| formula | space group | case | functional | result | measured |
|---|---|---|---|---|---|
| TiSe | Pnma | - | SevenNet-l3i5 (machine-learned potential) | mean atomic volume 18 Å³ per atom | volume 17.56 Å³/atom (diffraction) |
| TaHfS2Te2 | #10 | 2D sheet, N = 2 layers | rVV10 | E$_{vac}$ − E$_F$ 4.7 eV | - |
| AlCo | R$\bar{3}$m | (11$\bar{2}$0) surface plane, t$_{film}$ = 5.4 Å | CHGNet 0.3.0 (machine-learned potential) | surface energy 1.7 J/m2 | - |
| quartz (SiO$_2$) | P3$_1$21 | neutral Si-site vacancy (V$_{Si}$), 27-atom host supercell | LDA | total magnetic moment per cell 4 μB; largest local spin magnetic moment μ$_{spin}$ 0.589 μB | - |